When HfZrAg (#129) is calculated with DFT (PBEsol), the density of states within about 0.4 eV of the Fermi level is 0.898 states/eV per atom.

We ran vdW-DF3-opt1 on the (100) surface of BaCoSi2 (Pmmn) (3.9 Å film) and found that its work function is 2.70 eV.

We ran HISS on the neutral point defect V_U in UWB₄ (#65) (24-atom supercell) and found that its density of states within about 0.4 eV of the Fermi level is 0.148 states/eV per atom, its spin polarisation near the Fermi level is 32.59 % and its largest spin moment on one atom is 1.764 μB.

We ran GAM on BaCoSi (P4/nmm) and found that its calculated band gap is 0.00 eV.

We ran hybrid DFT (HSE06) on NdSb₂O₄I (#123) and found that its net moment is 0.38 μB per atom.

We ran SevenNet-0 (machine-learned potential) on the neutral point defect V_Zn in CaZnTeO₅ (#15) (32-atom cell, chemical potentials of the pure elements) and found that its defect formation energy is 5.55 eV.

When Cd substituting for In in Mn3Pd4In (I4/mmm) (1 in 4) is calculated with SOGGA, the density of states within about 0.4 eV of the Fermi level is 0.398 states/eV per atom, the spin polarisation near the Fermi level is 2.01 %, the net spin moment of the cell is 0.358 μB and the largest spin moment on one atom is 3.871 μB.

We ran HSE03 on the (010) surface of Tl₂ZrSe₃ (#11) (thickness t = 8.0 Å) and found that its ionization potential is 5.71 eV.

When a (110) film of Pd3In2Sb (about 12 Å thick (on the ordered crystal's own axes), with Ga for the outermost In) is calculated with hybrid DFT (HSE06), the density of states within about 0.2 eV of the Fermi level is 0.377 states/eV per atom.

We ran rVV10 on a sheet of ruthenium(III) iodide (RuI₃) (#162) (2L) and found that its density of states within about 0.2 eV of the Fermi level is 1.122 states/eV per atom and its largest spin moment on one atom is 0.000 μB.

We ran DFT (PBEsol) on the point defect N_O in Hg₂OCl (#2) (site fraction 1/8) and found that its net spin moment of the cell is 1 μB.

When monoclinic zinc diarsenide is calculated with DFT (r2SCAN), the lattice constant a is 9.275 Å, the lattice constant b is 7.689 Å and the lattice constant c is 8.014 Å. When ZnAs2 (P21/c) is measured, a = 9.287, b = 7.691, c = 8.01 Å (X-ray diffraction, on the paper's own axes).

When SrCoNiP₂ (#119) is calculated with DFT (PBEsol), the elastic constant C13 is 65.91 GPa, the elastic constant C33 is 91.90 GPa, the elastic constant C44 is 50.80 GPa, the largest spin moment on one atom is 0.206 μB, the Poisson's ratio (Hill average) is 0.293 and the longitudinal speed of sound in a polycrystal is 5.070 km/s.

When the (110) surface of BaZrF6 (Cmme) (15.8 Å film) is calculated with DFT (r2SCAN), the ionization potential is 8.80 eV.

We ran N12 on the (110) surface of ZrNi₅Al₄ (#123) (thickness t = 8.2 Å) and found that its work function is 4.12 eV.

We ran SevenNet-0 (machine-learned potential) on Cu₂BiO₃ (#14) and found that its energy of formation is -0.81 eV per atom.

When the point defect Zr_Au in alpha-TiAu (x_Zr = 6.25%) is calculated with DFT (r2SCAN), the lattice constant a is 3.345 Å, the lattice constant c is 6.074 Å, the mean distance from the doped site to its 14 nearest neighbours is 3.028 Å and the change in volume per atom is 0.955 %.

When TiMo₃S₈ (#25) is calculated with rVV10, the density of states within about 0.4 eV of the Fermi level is 0.330 states/eV per atom.

We ran r2SCAN+rVV10 on PdGeS₃ (#36) and found that its volume is 21.4 Å³ per atom.

When the neutral point defect Nᵢ in BaAuZnIn (#160) (32-atom supercell) is calculated with DFT (PBEsol), the density of states within about 0.4 eV of the Fermi level is 0.547 states/eV per atom.

We ran DFT (r2SCAN) on the (001) surface of Sc₂GaSn₃ (#141) (thickness t = 15.1 Å) and found that its density of states within about 0.2 eV of the Fermi level is 0.495 states/eV per atom.

When a (11-20) film of Pt₂NiAg (thickness ≈ 8 Å, Cu substituted for the outermost Ag) is calculated with DFT (PBEsol), the mean distance to the nearest neighbour is 2.527 Å, the height between the outermost atoms is 6.565 Å and the distance from a replaced site to the nearest atom of the rest of the film is 2.578 Å.

We ran DFT (r2SCAN) on the neutral point defect V_W (site 1 of 2) in Ti₂W₃N₅ (#187) (40-atom cell, chemical potentials of the pure elements) and found that its defect formation energy is 2.81 eV.

We ran hybrid DFT (HSE06) on the point defect Ni_S (site 2 of 3) in titanium trisulfide (TiS₃) (#11) (x_Ni = 16.7%) and found that its calculated gap between filled and empty levels is 0.154 eV.

When a (100) film of Cs₂MoOF₅ (slab thickness ca. 10 Å, Miller indices {110} referred to the underlying cubic lattice) is calculated with HSE12, the calculated band gap is 3.65 eV.

When Ca substituting for Mg (next to 10 Mg and 2 Ni) in Mg5Ni (P-62m) (1 in 30) is calculated with sX-LDA, the density of states within about 0.4 eV of the Fermi level is 0.354 states/eV per atom.

When the neutral point defect Sᵢ in GeBi₄S₇ (#8) (36-atom supercell) is calculated with DFT (r2SCAN), the calculated widest gap near the Fermi level is 0.950 eV and the calculated gap between filled and empty levels is 0.950 eV.

We ran HSE12s on the (001) surface of Ta₁₀Nb (#12) (thickness t = 21.3 Å) and found that its calculated band gap is 0.00 eV.

We ran PBEsol+D3(BJ) on the point defect P_S (5-fold site) in LaAuS₂ (#57) (site fraction 1/16) (remark: doubtful: the moment doesn't fit the electron count, so bands are partly filled on this k-mesh) and found that its calculated widest gap near the Fermi level is 0.742 eV and its calculated gap between filled and empty levels is 0.000 eV.

When the (112̄0) surface of ordered In₀.₄Al₀.₆P (#160) (thickness t = 6.0 Å) is calculated with DFT (r2SCAN), the mean distance to the nearest neighbour is 2.390 Å, the distance between the film's outermost nuclei is 4.696 Å and the shortest distance between two atoms is 2.307 Å.

We ran MACE-MPA-0 (machine-learned potential) on CsInBr₃ (#148) and found that its lowest optical phonon at the zone centre (negative if imaginary) is 15.48 cm⁻¹.

We ran DFT (r2SCAN) on a neutral Co vacancy (site 2 of 3) in Fe11Co5 (P4/mmm) (32-atom cell) and found that its mean outward shift of the defect site's first shell of neighbours is -0.073 Å and its largest shift of a host atom is 0.073 Å.